Simulation summary

compound & symmetry & system & method & remark & result & experiment \\
\hline
FeCoPb & P6_3/mmc & - & r2SCAN & - & formation energy 0.50 eV per atom & - \\
Gd2Zn2Cu & C2/m & - & PBEsol+SOC & - & density of states within about 0.2 eV of the Fermi level 0.979 states/eV per atom; largest spin moment on one atom 6.831 μB; largest orbital moment on one atom, in size 0.088 μB & - \\
MoMn2Ga & Fm-3m & - & r²SCAN+SOC & doubtful & net magnetic moment 1.37 μB per atom & - \\
Y8Pd & P-62m & - & LDA & - & density of states within about 0.2 eV of the Fermi level 1.282 states/eV per atom & - \\
BeCd5S4Te2 & P3m1 & - & r2SCAN & - & bulk modulus 55 GPa & - \\
L12 VPt3 & - & +1% (001) biaxial strain & MEAM (force field) & - & energy relative to the unstrained cell 2.377 meV/atom; mean in-plane stress, positive in tension 2.846 GPa & - \\
MgCd2Zn3S6 & P3m1 & 7% unlike-species pairs, P3m1 ordering & HSE06 & - & formation energy -0.96 eV per atom & - \\
Ba6NiAg & P-31c & - & r2SCAN & - & computed band gap 0.00 eV & - \\
Ac2O3 & P-3m1 & - & HSE06 & - & mean electron effective mass 0.31 electron masses & - \\
Sr2CaRuO6 & I4/m & -2.4% biaxial strain in the (001) plane & LDA & - & net magnetic moment 0.17 μB per atom & - \\
BaFe2Ga5 & Immm & - & SevenNet-0 (machine-learned potential) & without LO-TO splitting & highest zone-center phonon frequency 322 cm⁻¹ & - \\
TaWSi2C4 & P3m1 & - & r²SCAN-L & - & volume 11.9 Å³ per atom & - \\
InGaAl5As7 & R3m & - & PET-OMAD-S (machine-learned potential) & - & shear modulus (Hill average) 33.84 GPa; Young's modulus (Hill average) 86.36 GPa; elastic constant C11 116.0 GPa; elastic constant C12 41.82 GPa; elastic constant C13 33.98 GPa; elastic constant C33 126.3 GPa & - \\
LaCoNb2O7Br & P4/mmm & +1.5% equibiaxial strain in (001), other strain components zero & TASK & - & net magnetic moment 0.25 μB per atom & - \\
BeO & P42/mnm & - & r²SCAN-L & - & computed band gap 7.63 eV & BeO (P63mc): band gap = 10.6 eV \\
delta-Al3Ni2 & P-3m1 & - & HSE12 & - & density of states within about 0.2 eV of the Fermi level 0.185 states/eV per atom & - \\
Zr3PtS6Se2 & P3m1 & -3% (0001) biaxial strain & HSE06+D3 & - & computed band gap 0.73 eV & - \\
VSn2TaO8 & Immm & - & PBEsol & - & volume 11.6 Å³ per atom & - \\
Pb2ZrSnO6 & Pm & -0.75% (001) biaxial strain & PBEsol & - & computed smallest direct gap 2.680 eV & - \\
C34H30N4S2 & P-1 & at 4 GPa & r²SCAN+D3(BJ) & - & volume 7.9 Å³ per atom & C34H30N4S2 (P-1) at ambient pressure: volume = 10.35 Å³/atom (293 K, diffraction) \\
Mn4CuC2As & P-6m2 & - & HSE06 & doubtful; without LO-TO splitting & highest zone-center phonon frequency 514 cm⁻¹ & - \\
MgCdMo2O8 & P2 & - & r2SCAN & - & mean electron effective mass 1.77 electron masses & - \\
NbPt3S3Se5 & P3m1 & under uniaxial strain of +0.75% in the [0001] direction & r2SCAN & - & density of states within about 0.4 eV of the Fermi level 0.292 states/eV per atom & - \\
AgNaIn2Te4 & I-4 & - & r²SCAN0 & - & computed smallest direct gap 2.259 eV & - \\